{"compound": "SrCaCu2O4", "space_group": "I4/mmm", "system": "ε_biax = -0.5% in the (001) plane", "method": "PBE", "remark": "doubtful", "avg. in-plane stress (+ = tension) [GPa]": -1.933}
{"compound": "In3GaP4", "space_group": "P3m1", "system": "+1% uniaxial strain along [1-100]", "method": "HSE06@PBE", "theoretical direct band gap [eV]": 1.044, "experimental value": "In0.75Ga0.25P (P63mc): band gap 1.6 eV (nanostructure, 10 K, photoluminescence assigned to band-to-band emission)"}
{"compound": "GaAlNP", "space_group": "R3m", "system": "at 10 gigapascals", "method": "r²SCAN", "lowest zone-center optical phonon frequency (negative if imaginary) [cm⁻¹]": 122.3}
{"compound": "marshite (copper(I) iodide)", "system": "ε_biax = +2% in the (111) plane, all other strains zero", "method": "PBE", "average nearest-neighbour interatomic distance [Å]": 2.672, "min. I–1NN distance [Å]": 2.672, "longest I bond length in the first coordination shell [Å]": 2.684}
{"compound": "Cd2Zn2S3Se", "space_group": "P3m1", "system": "+1% uniaxial strain parallel to [0001]", "method": "PBEsol", "V/N [Å³/atom]": 22.8}
{"compound": "Ba2CaTeO6", "space_group": "I4/m", "method": "PBE", "remark": "doubtful: the cell is unstable against strain in DFT", "elastic stiffness constant C11 [GPa]": 182.0, "elastic stiffness constant C12 [GPa]": 69.89, "elastic stiffness constant C13 [GPa]": 60.48, "elastic stiffness constant C33 [GPa]": 193.0, "elastic stiffness constant C44 [GPa]": -21.25}
{"compound": "8H-silicon carbide", "system": "-4.5% [0001] uniaxial strain, lateral dimensions fixed", "method": "HSE06+D4", "theoretical direct band gap [eV]": 3.816, "experimental value": "unstrained SiC (3C, F-43m): smallest direct gap 6.0 eV (298 K)"}
{"compound": "WCrAl8", "space_group": "C2/m", "method": "PBE", "total magnetic moment per atom [Bohr magnetons per atom]": 0.10}
{"compound": "WTaSe2Te2", "space_group": "P3m1", "method": "PBE+D3(BJ)", "crystallographic density Dx [g/cc]": 9.441, "average nearest-neighbour interatomic distance [Å]": 2.632, "unit cell dimension a [Å]": 3.457, "length of lattice vector c [Å]": 13.22, "average distance from the Ta site to its 6 nearest neighbors [Å]": 2.680}
{"compound": "PbHgTe2", "space_group": "R3m", "method": "LDA", "conduction-band effective mass [m_e]": 0.26}
{"compound": "BiSb5Se9", "system": "2D form, uniaxial ΔL/L0 = +1.6% along the in-plane direction orthogonal to a shortest lattice vector", "method": "WC", "conduction-band effective mass [m_e]": 0.11}
{"compound": "Cd4Hg2SeS5", "space_group": "P3m1", "method": "MACE-MPA-0+D3(BJ) (machine-learned potential)", "Hill-averaged shear modulus GH [GPa]": 11.98, "VRH Young's modulus [GPa]": 33.45, "elastic stiffness constant C11 [GPa]": 76.71, "elastic stiffness constant C12 [GPa]": 45.19, "elastic stiffness constant C13 [GPa]": 39.19, "elastic stiffness constant C33 [GPa]": 81.88}
{"compound": "HfNb2TiO8", "space_group": "Cmm2", "method": "r²SCAN", "total magnetic moment per atom [Bohr magnetons per atom]": 0.17}
{"compound": "tetratantalum hafnium pentacarbide", "space_group": "Immm", "system": "+0.5% uniaxial strain parallel to [001]", "method": "LAK", "mean density of states in a window of roughly ±0.2 eV centred on EF [states/eV per atom]": 0.246}
{"compound": "Hf5ZrN6", "space_group": "P2/m", "method": "PET-OMat-S (machine-learned potential)", "bulk modulus K [GPa]": 250}
{"compound": "orthorhombic ruthenium sesquisilicide", "system": "shear strain of +3.6% between the [001] and [100] directions", "method": "PBEsol", "hole effective mass (harmonic mean over directions) [m_e]": 0.271, "strain energy Es [meV per atom]": 5.840, "shear stress τ [GPa]": 3.788, "experimental value": "unstrained Ru2Si3 (orthorhombic, Pbcn): hole mass 7.5 m_e (Hall mobility and Seebeck)"}